* MgCdZnSe3 in P3m1: WC ΔHf -0.79 eV per atom
* Mn6Pt5Cu in No. 47, biaxially strained by -2.4% in the (010) plane: DFT-PBE atomic volume 14.6 Å^3/atom
* ordered Sn0.125Si0.875C in No. 156: DFT-PBEsol atomic volume 11.0 Å^3/atom
* rutile TiO2 in No. 136: DFT-PBE (remark: without LO-TO splitting) maximum zone-center phonon frequency (no LO-TO splitting) 770 1/cm; vs observed: highest zone-centre phonon = 24.78 THz (rutile, B2g mode, Raman scattering)
* MnZnOS in No. 156, uniaxial strain ∥ [0001]: -2.25%: SevenNet-l3i5 (machine-learned potential) (remark: without LO-TO splitting) maximum zone-center phonon frequency (no LO-TO splitting) 412 1/cm
* Li4NbAu3O8 in No. 12: DFT-PBEsol crystallographic density Dx 7.602 g/cm3, average nearest-neighbor distance 2.036 Å, unit-cell edge length a 11.53 Å, b lattice parameter 5.804 Å, c 5.921 Å, angle β between the conventional lattice vectors a and c 112.3 degrees
* Lu in No. 194: DFT-r2SCAN atomic volume 29.1 Å^3/atom; vs observed: volume = 29.69 Å³/atom (diffraction)
* ordered Mg0.5Zn0.5Se0.5Te0.5 in No. 25, +1.5% biaxial strain in (001), no Poisson relaxation: DFT-PBEsol lowest Γ-point phonon frequency excluding acoustic modes (imaginary reported as negative) 57.98 1/cm